Ta at the W position (12-fold site) in intermetallic TiW (space group R3) (site fraction 1/16) was studied in r2SCAN+SOC (remark: doubtful: it includes the strain energy of another functional's geometry), where its substitutional energy equals 0.05 eV.

Within r2SCAN, the (101) surface plane of hafnium silver germanide (HfAgGe2) (space group P4/nmm) (d_slab = 10.7 Å) is found to have a density of electronic states g(E) within roughly 0.2 eV on either side of the Fermi level of 0.557 states/eV per atom.

Rh3CoAl4 (space group P4/mmm) was studied in v2-sregTM, where its reflectivity at 589 nm equals 48.22 %, its index of refraction at 589 nm equals 2.824, its extinction coefficient at 589 nm equals 2.682, its index of refraction at 193 nm equals 2.221 and its extinction coefficient at 193 nm equals 1.831.

The (100) surface of tetragonal zircon BiVO4 (space group I41/amd) (3.7 Å film) was studied in r2SCAN+D3(BJ)-ATM, where its specific surface energy equals 0.51 J m⁻².

Within MACE-MPA-0+D3(BJ) (machine-learned potential), the (11-20) surface of CaZrO3 (space group R3c) (5.6 Å film) is found to have a specific surface energy of 1.32 J m⁻².

Zr at the Sc position (site 1 of 4) in yttrium scandium nitride (Y3Sc4N7) (space group I4mm) (dopant: Zr, 5%) was studied in HSE06, where its calculated largest spacing between adjacent energy levels near the Fermi level equals 0.884 eV and its calculated occupied-unoccupied gap equals 0.000 eV.

Within optPBE-vdW, neutral C at an interstitial site in intermetallic Mg4IrCu (space group P4/mmm) (simulation box of 24 atoms) is found to have a density of electronic states g(E) within roughly 0.4 eV on either side of the Fermi level of 0.328 states/eV per atom.

intermetallic YAu2In (space group P6_3/mmc) was studied in r2SCAN, where its density of electronic states g(E) within roughly 0.2 eV on either side of the Fermi level equals 0.456 states/eV per atom.

Within HSE06, a neutral Ge-site vacancy (next to 1 Si and 3 Sn) in GeSiCSn (space group Pm) (simulation box of 32 atoms) is found to have a density of electronic states g(E) within roughly 0.4 eV on either side of the Fermi level of 0.078 states/eV per atom.

The (010) surface plane of calcium bismuth oxide (CaBiO3) (space group P2_1/c) (d_slab = 12.0 Å) was studied in r2SCAN+D3(BJ), where its specific surface energy equals 0.83 J m⁻².

Within r2SCAN, a (111)-oriented slab of intermetallic TiAl3 (approximately 11 Å thick, with Co on the outermost Al sites) is found to have a density of electronic states g(E) within roughly 0.2 eV on either side of the Fermi level of 0.737 states/eV per atom.

Within optB88-vdW, hafnium tantalum germanide (HfTaGe) (space group I4/mmm) is found to have a density of electronic states g(E) within roughly 0.4 eV on either side of the Fermi level of 0.480 states/eV per atom.

A neutral Ti-site vacancy (site 3 of 4) in titanium tantalum vanadium silicide (Ti4TaV3Si8) (space group Pmm2) (simulation box of 32 atoms) was studied in HSE06, where its density of electronic states g(E) within roughly 0.4 eV on either side of the Fermi level equals 0.430 states/eV per atom.

The (001) surface plane of zirconium chromium nitride (Zr2CrN3) (space group Immm) (d_slab = 9.3 Å) was studied in LDA (remark: doubtful: it includes the strain energy of another functional's geometry), where its specific surface energy equals 3.10 J m⁻².

Pb substituting for Sn (next to 4 Sn and 2 Te) in Sn3Te (space group P4/mmm) (1 in 24) was studied in HSE06, where its density of electronic states g(E) within roughly 0.4 eV on either side of the Fermi level equals 0.372 states/eV per atom.

Within HSEsol, Sb2TaVO8 (space group Cm) is found to have a calculated bandgap of 2.16 eV.

Within LDA, the intermetallic Sc8Hf2Zr (110) surface (space group P-1) (d_slab = 8.6 Å) (remark: doubtful: it includes the strain energy of another functional's geometry) is found to have a specific surface energy of 1.75 J m⁻².

In the lab, La2O3 (Ia-3) shows a volume of 18.62 Å³/atom (diffraction). Within MACE-MPA-0 (machine-learned potential), lanthanum oxide (La2O3) (space group R-3c) is found to have a cell volume per atom of 17.8 A^3/atom.

Within HISS, a neutral Pd-site vacancy (site 1 of 3) in platinum palladium nickel silicide (PtPd3Ni4Si8) (space group Pm) (simulation box of 32 atoms) is found to have a density of electronic states g(E) within roughly 0.4 eV on either side of the Fermi level of 0.205 states/eV per atom.

Within OFR2, intermetallic VWCr2 (space group P4/mmm) is found to have a density of electronic states g(E) within roughly 0.4 eV on either side of the Fermi level of 0.632 states/eV per atom.

The (110) surface plane of rubidium cadmium zinc oxide (Rb2CdZn2O4) (space group C2/m) (d_slab = 6.5 Å) was studied in HSE06 (remark: doubtful: the reference from which the result counts may be unsound), where its specific surface energy equals 0.43 J m⁻².

The (10-11) surface plane of nickel tin oxide (NiSnO3) (space group R-3) (d_slab = 8.6 Å) was studied in SOGGA, where its maximum spin magnetic moment on a single atom equals 1.549 μB.

Within PBEsol, intermetallic Co3Ni (space group P-6m2) is found to have a lattice parameter a of 2.456 Å, a c of 7.948 Å, a density ρ of 9.422 g/cc, an average nearest-neighbor distance of 2.436 Å and an average bond length from Ni to its 12 closest atoms of 2.453 Å.

Neutral antisite Sc on the Ga sublattice in intermetallic Sc3Rh2PdGa3 (space group P31m) (simulation box of 27 atoms) was studied in r2SCAN, where its average outward breathing displacement of the defect's nearest neighbours equals 0.106 Å and its largest host-atom relaxation distance equals 0.357 Å.

intermetallic MnNiFe6Co6 (space group Amm2) was studied in MEAM (force field), where its highest zone-center phonon frequency of the computed cell equals 317.5 cm-1 and its enthalpy of mixing ΔH_mix from the Fmm2 end members MnFe3Co3 and NiFe3Co3 equals -12.49 meV per atom.

Cu at the Ni position in Sc3Ni4Ge2Si2 (space group Immm) (dopant: Cu, 12.5%) was studied in PBEsol, where its density of electronic states g(E) within roughly 0.4 eV on either side of the Fermi level equals 0.503 states/eV per atom.

Within PBEsol, magnesium hafnium oxide (MgHf2O5) (space group Cmcm) is found to have a cell volume per atom of 13.2 A^3/atom.

Na at the Mg position in magnesium ruthenium hydride (Mg2RuH4) (space group Cmcm) (site fraction 1/16) was studied in HSE06, where its calculated largest spacing between adjacent energy levels near the Fermi level equals 1.304 eV and its calculated occupied-unoccupied gap equals 0.000 eV.

Within r2SCAN+rVV10, the (100) surface of CaLa2Ni2 (space group Cmmm) (6.2 Å film) is found to have a specific surface energy of 0.99 J m⁻².

Within HSE06, V4GaGeC2 (space group P-6m2) (remark: doubtful: it includes the strain energy of another functional's geometry) is found to have a formation energy per atom of -0.62 eV/atom.

Ca at the Ba position (14-fold site) in barium tin germanide (Ba5SnGe2) (space group Fmmm) (site fraction 1/20) was studied in PET-MAD-S 1.6 (machine-learned potential), where its substitutional energy equals 0.10 eV.

A neutral Zn vacancy (site 3 of 4) in CaMg3Zn8 (space group Cm) (36-atom cell) was studied in r2SCAN, where its average outward breathing displacement of the defect's nearest neighbours equals -0.016 Å and its largest host-atom relaxation distance equals 0.160 Å.